| Compound | Symmetry | System | observed | Functional | Remark | Volume [Å3/atom] |
|---|---|---|---|---|---|---|
| CuInGeSe4 | I-4 | -2% biaxial strain in the (001) plane | - | PBE+D3(BJ) | - | 24.7 |
| tetragonal Ba2TiTaO6 | P4/mmm, no. 123 | - | - | PBE | - | 13.6 |
| Cu3Zn3P4 | P-43m | - | - | PET-OMat-S (machine-learned potential) | - | 16.9 |
| orthorhombic Ru7Ni3 | Amm2, no. 38 | (100) plane strained biaxially by -0.8% | - | r²SCAN | - | 12.6 |
| lonsdaleite-type elemental tin | - | - | Sn (I41/amd): volume = 27.06 Å³/atom (298 K, diffraction) | LDA | - | 32.9 |
| rhombohedral ordered Al1.5Ga0.5O3 | R-3, no. 148 | (0001) plane strained biaxially by +1% | - | PBEsol | - | 9.0 |
| tetragonal ordered Zr0.5Ti0.5O2 | P4/mmm, no. 123 | - | - | r²SCAN | - | 10.1 |
| TaNb3O8 | Pmmm | +1.5% biaxial strain in the (001) plane | - | r²SCAN | - | 12.1 |
| rhombohedral BiAlO3 | R3c, no. 161 | external pressure of 5 GPa | - | CHGNet 0.3.0 (machine-learned potential) | - | 10.9 |
| monoclinic Ag10CoPb3O12 | C2, no. 5 | - | - | PBE+U | - | 15.0 |
| hexagonal NbCrSe2 | P-6m2, no. 187 | (10-10) plane strained biaxially by -1% | - | PBEsol | not the ground state | 20.0 |
| trigonal RuCo2Si6 | P-3m1, no. 164 | - | - | MACE-MPA-0 (machine-learned potential) | - | 13.7 |